Computed values

PtPd2Ni4 (R3m, no. 160), spin polarization neglected
functional: PBEsol
volume per atom: 12.4 Å3/atom

CsFeSb (P4/nmm, no. 129), 2 GPa
functional: PBEsol
volume per atom: 26.9 Å3/atom

C10H6Cl2N2S2 (P-1, no. 2), 4 GPa
functional: PBEsol+D3(BJ)
volume per atom: 9.9 Å3/atom
experimental value: C10H6Cl2N2S2 (P-1) at ambient pressure: volume = 12.72 Å³/atom (153 K, diffraction)

wurtzite zinc monoxide (P63mc, no. 186)
functional: PET-OMat-S+D3(BJ) (machine-learned potential)
volume per atom: 12.1 Å3/atom
experimental value: volume = 11.90 Å³/atom (293 K, diffraction)

SrFe2Se6 (P-31m, no. 162), 1.5 GPa
functional: MS0
remark: doubtful
volume per atom: 22.9 Å3/atom

D022 NbPd3 (I4/mmm, no. 139)
functional: PBEsol
volume per atom: 15.0 Å3/atom
experimental value: volume = 15.01 Å³/atom (diffraction)

Zn2SSe (Cm, no. 8)
functional: PET-OMat-S (machine-learned potential)
volume per atom: 21.9 Å3/atom

3C-carborundum, +2% isotropic strain within the (111) plane
functional: GFN1-xTB (tight binding)
volume per atom: 11.6 Å3/atom
experimental value: unstrained SiC (F-43m): volume = 10.35 Å³/atom (diffraction)